| formula | symmetry | case | method | remark | result | expt. |
|---|---|---|---|---|---|---|
| omeiite (OsAs2) | Pnnm | - | HSE06 | - | calculated E_g^dir 1.555 eV | - |
| Mn6RuPtN2 | P4/mmm | - | PBEsol | doubtful | ΔH_f -0.30 eV atom⁻¹ | - |
| NiO8Cl2 | - | sheet | PBEsol+U | - | valence band maximum below the vacuum level 8.30 eV | - |
| hexagonal diamond Si | P63/mmc | - | PET-OMat-S (machine-learned potential) | - | average volume per atom 20.4 Å³/atom | Si (Fd-3m): volume 20.02 Å³/atom (298 K, diffraction) |
| PdNiGeSi | P21/m | +1.5% biaxial strain in the (001) plane | PBE | - | DOS near E_F (about ±0.2 eV) 0.352 states/eV per atom; strain energy 3.658 meV per atom; mean biaxial stress (tension positive) 2.757 GPa | - |
| BeO | P42/mnm | +1% biaxial strain in the (001) plane | PBE | - | average volume per atom 7.4 Å³/atom | unstrained BeO (P42/mnm): volume 6.97 Å³/atom (diffraction) |
| Ga4P2AsSb | R3m | on the lattice of In4P2AsSb | r2SCAN | without LO-TO splitting | ω_max(Γ) 280 cm^-1 | - |
| Cr2AlBi | P21 | +3% biaxial strain in the (001) plane | LDA | - | DOS near E_F (about ±0.2 eV) 1.062 states/eV per atom; spin polarization P close to the Fermi level 36.66 %; maximum local spin moment 1.153 μ_B; strain energy 14.11 meV per atom; mean biaxial stress (tension positive) 4.588 GPa | - |
| Ti3Co3SnSi2 | P-62m | - | SCAN | - | DOS near E_F (about ±0.2 eV) 0.724 states/eV per atom | - |
| GeSn9 | R3m | - | GFN1-xTB (tight binding) | - | lowest Γ-point phonon frequency excluding acoustic modes (imaginary reported as negative) 22.91 cm^-1 | - |
| W3MoS8 | P-6m2 | - | PBE+D3(BJ) | without LO-TO splitting | ω_max(Γ) 467 cm^-1 | - |
| Sn2GeSi3N8 | Pm | -3.6% uniaxial strain along [001] | PBE+D3 | - | conduction-band effective mass 0.33 m₀ | - |
| ZnF2 | Pbcn | - | PBE | - | lowest Γ-point phonon frequency excluding acoustic modes (imaginary reported as negative) 110.3 cm^-1; mean electronic dielectric constant ε_∞ 2.559; long-wavelength refractive index n_∞ averaged over polarisation directions 1.600 | ZnF2 (rutile, P42/mnm): refractive index 1.497 (single crystal) |
| Co | Fm-3m | - | PBE | - | DOS near E_F (about ±0.2 eV) 1.178 states/eV per atom; mean Fermi velocity ⟨v_F⟩ 3.747 10⁵ m/s; spin polarization P close to the Fermi level -73.67 %; arithmetic mean of the Voigt and Reuss shear moduli 104.7 GPa; VRH-averaged elastic modulus E 270.3 GPa; elastic tensor component C11 299.2 GPa | Young's modulus 199.7 GPa (β (fcc), 298 K), C11 225 GPa (298 K); Co (P63/mmc): shear modulus 77.47 GPa (averaged experimental value referred to 0 K) |
| Zn2SnGeO6 | R3 | - | rigid-ion Morse (force field) | - | average volume per atom 10.4 Å³/atom | - |
| Ge5Si7 | P3m1 | - | MACE-MPA-0 (machine-learned potential) | - | arithmetic mean of the Voigt and Reuss shear moduli 47.84 GPa; VRH-averaged elastic modulus E 119.8 GPa; elastic tensor component C11 145.8 GPa; elastic tensor component C12 54.64 GPa; elastic tensor component C13 36.94 GPa; elastic tensor component C33 178.7 GPa | - |
| Sr2AlSbO6 | Fm-3m | - | PBE | - | a-axis length 7.868 Å; density ρ 5.727 g/cm^3; average nearest-neighbor distance 2.110 Å; min. Sb–1NN distance 2.000 Å; maximum distance from Sb to its first-shell neighbors 2.000 Å | - |
| YZnIn | Imma | +1.5% uniaxial strain along [010] | PBE | - | DOS near E_F (about ±0.2 eV) 0.813 states/eV per atom; strain energy 1.000 meV per atom; uniaxial stress σ (positive in tension) 1.343 GPa | - |
| BaSrHf2O6 | P4/mmm | - | HSE06@PBE | - | calculated E_g^dir 5.668 eV | - |
| Ga2SeS | - | sheet | PBEsol | - | a-axis length 3.663 Å; average nearest-neighbor distance 2.395 Å; thickness t measured between outermost atomic centres 4.680 Å | - |
| FeTe | P63/mmc | - | LAK | - | magnetization M 1.58 μB per atom | - |
| Pb2SSe | P4/mmm | +2% uniaxial strain along [001] | MACE-MPA-0 (machine-learned potential) | - | strain energy 3.322 meV per atom; uniaxial stress σ (positive in tension) 1.770 GPa | - |
| rutile SnO2 | - | +2% biaxial strain in the (110) plane, other dimensions held | LDA | - | strain energy 15.20 meV per atom; mean biaxial stress (tension positive) 9.873 GPa | - |
| chalcopyrite CdSiAs2 | - | +1.5% biaxial strain in the (001) plane | PBE | - | average volume per atom 25.1 Å³/atom | - |